Crystal; Space group; Case; Functional; Result; measured
ordered Ta0.5Nb0.5Ni3; Pmm2; +0.75% isotropic strain within the (100) plane; DFT (PBE); "a 4.227 angstrom; b-axis lattice constant 5.152 angstrom; unit-cell edge length c 4.586 angstrom; mass per unit volume 10.41 g/cc; average distance from each atom to its closest neighbor 2.553 angstrom; shortest bond length from Ta to its first coordination sphere 2.580 angstrom"; -
Al2Te3; P-3m1; +1.2% uniaxial strain along [11-20]; DFT-LDA; near-Fermi-level density of states (DOS, window half-width ≈ 0.2 eV) 0.341 states/eV per atom; -
Ge2C; Fd-3m; -; PET-OMAD-S (machine-learned potential); "isotropic shear modulus μ (Hill approximation) 57.35 GPa; Hill-averaged Young's modulus 128.8 GPa; stiffness matrix element C11 122.1 GPa; stiffness matrix element C12 24.29 GPa; stiffness matrix element C44 63.79 GPa"; -
β-CSi; -; -; HSE06 hybrid DFT; theoretical bandgap 2.37 eV; band gap = 2.2 eV (3C, bulk)
LiNa2S3; Amm2; -; DFT (PBEsol); min. optical phonon freq. at Γ (imag. as negative) -111.4 cm⁻¹; -
N3NbTiZr; P3m1; [11-20], [0001] shear strain component = +1.8%; rev-vdW-DF2; near-Fermi-level density of states (DOS, window half-width ≈ 0.2 eV) 0.396 states/eV per atom; -
AlCr4CuS8; F-43m; -; DFT (PBE); maximum spin magnetic moment on a single atom 2.985 μ_B; ordered moment = 2.2 μB (for Cr, 2 K, powder neutron diffraction)
TaWSe4; Pmmn; -1% uniaxial strain along [001]; PBE+D3(BJ); cell volume per atom 20.4 Å^3/atom; -
Cd3Ge3Ni4; P2/m; at 20 GPa; DFT (PBEsol); "a 4.923 angstrom; b-axis lattice constant 3.881 angstrom; unit-cell edge length c 7.111 angstrom; mass per unit volume 9.653 g/cc; average distance from each atom to its closest neighbor 2.352 angstrom; shortest bond length from Cd to its first coordination sphere 2.469 angstrom"; -
Au4In2Rb; I4/mcm; -0.8% uniaxial strain parallel to [001]; PET-MAD-S 1.6 (machine-learned potential); cell volume per atom 24.0 Å^3/atom; unstrained Au4In2Rb (I4/mcm): volume = 23.06 Å³/atom (293 K, diffraction)
As3Ga5InP3; Pm; -; MACE-MPA-0+D3(BJ) (machine-learned potential); formation energy per atom -0.33 eV per atom; -
Li2TaNbO6; R3; +1.2% biaxial strain in the (0001) plane; PBE0@PBE; theoretical bandgap 6.73 eV; -